First-principles data

SnGe2STe2 in Cm, No. 8, uniaxial [010] strain of +2%
functional: PW91
computed min. direct gap: 0.637 eV

β-quartz GeO2 in P6222, at 3 GPa
functional: HSE06@PBE
computed min. direct gap: 5.326 eV
lab value: GeO2 (rutile, P42/mnm) at ambient pressure: band gap = 4.68 eV (10 K, optical absorption)

tetragonal barium titanate
functional: B3PW91
computed min. direct gap: 3.878 eV
lab value: smallest direct gap = 3.13 eV (tetragonal, single crystal, 298 K, from k^2 extrapolation, optical absorption edge)

Y2ScInN4 in C2/m, No. 12, under biaxial strain of +2% in the (100) plane
functional: HSE06
computed min. direct gap: 2.495 eV

CuYS2 in I-42d, No. 122
functional: rSCAN
computed min. direct gap: 1.767 eV

LaYO3 in P3m1, +1% uniaxial strain along [0001]
functional: PBEsol
computed min. direct gap: 3.951 eV

InAlO3 in I4/mcm, on the lattice of YAlO3
functional: HSE06@PBE
computed min. direct gap: 1.682 eV

MgZn2O3 in P3m1, +3% biaxial strain in the (10-10) plane
functional: HSE06@PBE
computed min. direct gap: 2.792 eV
lab value: MgZn2O3 (alloy, P63mc): band gap = 3.99 eV (film, optical transmission)

Mo2S3Se in P3m1, No. 156
functional: HSE06@PBE
computed min. direct gap: 1.763 eV

AgAuS in Cmcm, No. 63, under biaxial strain of +1.5% in the (001) plane
functional: LAK
computed min. direct gap: 0.798 eV

rhombohedral silver bismuth selenide in R-3m, No. 166
functional: HSE06@PBE
computed min. direct gap: 1.297 eV

Sr2PbZrO6 in P4/mmm, at 4.5 GPa
functional: PBEsol
computed min. direct gap: 1.529 eV

hafnium disulfide (HfS2), ultrathin sheet
functional: HSE06
computed min. direct gap: 2.531 eV

Ga2PBr in R3m, on the lattice of Ga2PCl
functional: LDA
computed min. direct gap: 1.292 eV

In2GeSiO7 in Cm, No. 8, uniaxial [010] strain of -1%
functional: HSE06@PBE
computed min. direct gap: 4.299 eV

In2SeS in P-6m2, No. 187, under 1.5 GPa
functional: PBE0@PBE
computed min. direct gap: 1.795 eV

gallium(II) sulfide (GaS) in R-3m, No. 166, uniaxial [1-100] strain of -1%
functional: HSE06@PBE
computed min. direct gap: 2.337 eV
lab value: GaS (3-layer polytype, R-3m): band gap = 2.55 eV (film, room-temperature photoluminescence)

ScAlN2 in P4/mmm
functional: AM05
computed min. direct gap: 0.573 eV

Sr2ZrTiO6 in I4/m, No. 87, under biaxial strain of +3% in the (110) plane
functional: r²SCAN
computed min. direct gap: 2.961 eV

lithium metagermanate (Li2GeO3) in Cmc21, No. 36, under biaxial strain of -0.5% in the (010) plane
functional: HSE06@PBE
computed min. direct gap: 5.427 eV
lab value: unstrained Li2GeO3 (Cmc21): optical gap = 6.0 eV

TiSnS4 in P3m1, -2.25% uniaxial strain along [11-20]
functional: PBE+D3(BJ)
computed min. direct gap: 0.411 eV

stishovite (silica)
functional: rSCAN
computed min. direct gap: 6.230 eV
lab value: optical gap = 8.75 eV (single crystal, 290 K, optical absorption threshold)

Ag2GeO2 in C2/c, No. 15
functional: PBE
computed min. direct gap: 1.429 eV

In3Al2Sb5 in Imm2
functional: PBEsol
computed min. direct gap: 0.266 eV